First-principles data

* InScO3 (P63/mmc): PBEsol (remark: without LO-TO splitting) highest phonon wavenumber at q = 0 (without LO–TO splitting) 636 cm⁻¹
* cubic RuCu (Pm-3m), under 12 GPa: r2SCAN near-Fermi-level density of states (DOS, window half-width ≈ 0.2 eV) 1.151 states/eV per atom, ⟨vF⟩ 4.082 10⁵ m/s
* trigonal K2V2B2O7 (P-31c): PBE+U magnetic moment 0.00 μ_B/atom
* monoclinic HfSn3S8 (P2/m): PBE+D3(BJ) minimum first-shell distance around Sn 2.564 Å, maximum distance from Sn to its first-shell neighbors 2.622 Å
* SiSb (P63/mmc): PBE heat of formation 0.31 eV atom⁻¹
* tetragonal HfZrO4 (P-4m2): GW (G₀W₀@LDA) calculated band gap 6.05 eV
* tetragonal KNaGa2Te4 (I422), ε = +2% along [110], all other strain components zero: WC calculated smallest direct gap 0.552 eV
* monoclinic InGaSeTe (Cm), biaxially strained by +1.5% in the (100) plane: PBE+D3(BJ) V/N 30.0 Å^3/atom
* TiTaC2 (P4/mmm): r2SCAN V/N 10.7 Å^3/atom
* hexagonal BN (P-6m2): LDA V/N 8.6 Å^3/atom [observed: BN (F-43m): volume = 5.91 Å³/atom (diffraction)]
* orthorhombic FeCoNi2B2 (Fmm2), uniaxial strain ε = +1.2% along [010]: PBEsol maximum distance from Co to its first-shell neighbors 2.659 Å, strain averaged over the two transverse directions -0.363 %
* rutile-type RuO2, under 3 GPa: PBE near-Fermi-level density of states (DOS, window half-width ≈ 0.2 eV) 0.579 states/eV per atom
* cinnabar-type CdTe: PET-OMat-S (machine-learned potential) bulk elastic modulus 39 GPa [observed: CdTe (cubic ZnS type, F-43m): bulk modulus = 42 GPa (mean cation polyhedral modulus, equals crystal's by symmetry)]
* tetragonal Tl2CdSnTe4 (I-42m): WC calculated band gap 0.36 eV
* monoclinic Ga4Al2P5Sb (Pm): GFN1-xTB (tight binding) G_Hill 35.19 GPa, Young's modulus E in the Hill approximation 90.29 GPa
* 1T-TiSe2 (P-3m1): LDA (remark: without LO-TO splitting) highest phonon wavenumber at q = 0 (without LO–TO splitting) 306 cm⁻¹
* Ge2MoCrTe6, free-standing 2D crystal, biaxially strained in plane by -2%: PET-OMat-S (machine-learned potential) E_strain 6.440 meV atom⁻¹, average in-plane stress (tensile positive) -1.259 N/m
* monoclinic TiCo4Ni3Si4 (Pm): PBEsol heat of formation -0.56 eV atom⁻¹
* orthorhombic BaGeZr2O6 (Pmm2): PBE (remark: doubtful) hole effective mass (harmonic mean over directions) 3.972 m₀
* SrGa2In2 (Imm2): PBE calculated band gap 0.00 eV
* hexagonal Ir2Si (P6_3/mmc), under 20 GPa: LDA near-Fermi-level density of states (DOS, window half-width ≈ 0.2 eV) 0.442 states/eV per atom
* orthorhombic GeSi4C4Sn (Imm2): PBE (remark: doubtful: it includes the strain energy of another functional's geometry) heat of formation 0.25 eV atom⁻¹
* orthorhombic Sc2InAl2N5 (Immm): PW91 (remark: doubtful) hole effective mass (harmonic mean over directions) 0.535 m₀
* CoNi3B2 (Fmm2), -0.75% biaxial strain in the (001) plane: PBE V/N 8.7 Å^3/atom
* rhombohedral SrAl2ZrO6 (R32): r2SCAN electron band mass 2.42 m₀
* orthorhombic MnVAlO4 (Imma): PBE+U length of lattice vector a 5.847 Å, cell length b 6.029 Å, unit-cell parameter c 8.679 Å
* tetragonal Li4PbSe2I2 (P4/mmm): PBE frequency of the lowest Γ-point optical mode (negative values denote imaginary frequencies) 14.16 cm⁻¹
* monoclinic In2Al2P3As (Pm): WC (remark: doubtful: it includes the strain energy of another functional's geometry) heat of formation -0.36 eV atom⁻¹
* trigonal Mo2S2SeTe (P3m1): LDA calculated band gap 0.30 eV
* rhombohedral LaGaO3 (R-3c), -0.75% biaxial strain in the (0001) plane: PBEsol electron band mass 0.50 m₀
* SrPbRu2O6 (I-42m), +0.5% biaxial strain in the (001) plane: PBE calculated band gap 0.00 eV
* tetragonal Ba2TiSnO6 (P4/mmm), uniaxial strain ε = +1% along [001]: r2SCAN (remark: doubtful) hole effective mass (harmonic mean over directions) 1.166 m₀